DFT results

orthorhombic Ni7Sr3N4 (Immm) was studied in DFT-r2SCAN, where its atomic volume equals 15.8 Å³/atom.
hexagonal AlPd2Y (P63/mmc) was studied in DFT-r2SCAN, where its atomic volume equals 18.7 Å³/atom.
Within DFT-r2SCAN, tetragonal AlGaTi (I41/amd) is found to have an atomic volume of 15.6 Å³/atom.
Within DFT-r2SCAN, hexagonal InPtNd (P-62m) is found to have an atomic volume of 23.1 Å³/atom.
Within DFT-r2SCAN, cubic InMoZr2 (Fm-3m) is found to have an atomic volume of 20.3 Å³/atom.
Within DFT-r2SCAN, cubic Ir3Fe (Pm-3m) is found to have an atomic volume of 13.8 Å³/atom.
chalcopyrite magnesium germanium arsenide was studied in DFT-r2SCAN, where its atomic volume equals 24.7 Å³/atom.
Within DFT-r2SCAN, monoclinic SrCaO4 (C2/m) is found to have an atomic volume of 13.0 Å³/atom.
triclinic BiEuSrBaO6 (P-1) was studied in DFT-r2SCAN, where its atomic volume equals 15.8 Å³/atom.
tetragonal Ir5Y6 (I4/mmm) was studied in DFT-r2SCAN, where its atomic volume equals 21.6 Å³/atom.
tetragonal BeLi2GeS4 (I-42m) was studied in DFT-r2SCAN, where its atomic volume equals 18.1 Å³/atom.
Within DFT-r2SCAN, rhombohedral CdNa4P2 (R-3m) is found to have an atomic volume of 26.3 Å³/atom.
crystalline pyrazine (C4H4N2) was studied in r²SCAN+rVV10, where its atomic volume equals 9.5 Å³/atom.
Within DFT-r2SCAN, MgZnS2 (Pna21) is found to have an atomic volume of 21.1 Å³/atom.
monoclinic NiThGe3 (P2/m) was studied in DFT-r2SCAN, where its atomic volume equals 18.9 Å³/atom.
hexagonal Al3FeNb2 (P63/mmc) was studied in DFT-r2SCAN, where its atomic volume equals 15.1 Å³/atom.
Within DFT-r2SCAN, hexagonal Pd2GdBaP2 (P63/mmc) is found to have an atomic volume of 21.8 Å³/atom.
Within r²SCAN+rVV10, tetragonal AgKSe (P4/nmm) is found to have an atomic volume of 25.4 Å³/atom. When it is measured, the volume is 25.84 Å³/atom (diffraction).
Within DFT-r2SCAN, Ca4Mg3H14 (P-62m) is found to have an atomic volume of 10.9 Å³/atom.
Within r²SCAN+U, Mn2Sn3O8 (C2/m) is found to have an atomic volume of 13.0 Å³/atom.
Al5CuS8 thiospinel was studied in DFT-r2SCAN, where its atomic volume equals 17.6 Å³/atom.
Within r²SCAN+U, orthorhombic iron dititanate (FeTi2O5) (Cmcm) is found to have an atomic volume of 11.6 Å³/atom. As measured, FeTi2O5 (Cmcm) has a volume of 11.62 Å³/atom (diffraction).
monoclinic Na3YCl6 (P21/c) was studied in DFT-r2SCAN, where its atomic volume equals 25.0 Å³/atom. As measured, it has a volume of 25.23 Å³/atom (293 K, diffraction).
Within DFT-r2SCAN, scheelite-type BiLiF4 is found to have an atomic volume of 13.0 Å³/atom. In the lab, it shows a volume of 13.25 Å³/atom (diffraction).
Within DFT-r2SCAN, Ba3PbCl4F4 (P4mm) is found to have an atomic volume of 22.6 Å³/atom.
Within DFT-r2SCAN, rhombohedral CrFeO3 (R3c) is found to have an atomic volume of 9.8 Å³/atom.
Within DFT-r2SCAN, tetragonal CoTi10As5 (I422) is found to have an atomic volume of 15.4 Å³/atom.
monoclinic CuBi3O6 (P2/m) was studied in r²SCAN+U, where its atomic volume equals 14.6 Å³/atom.
α-strontium phosphate (R-3m) was studied in DFT-HSE06, where its atomic volume equals 12.9 Å³/atom. Measurements on Sr3(PO4)2 (R-3m) find a volume of 12.69 Å³/atom (diffraction).
BiInO3 (Pna21) was studied in DFT-r2SCAN, where its atomic volume equals 14.2 Å³/atom. Experimentally, it has a volume of 13.99 Å³/atom (diffraction).
BaCo5As3 (Cmcm) was studied in DFT-r2SCAN, where its atomic volume equals 15.8 Å³/atom.
Within r²SCAN+U, VWO4 (Pbcn) is found to have an atomic volume of 10.6 Å³/atom.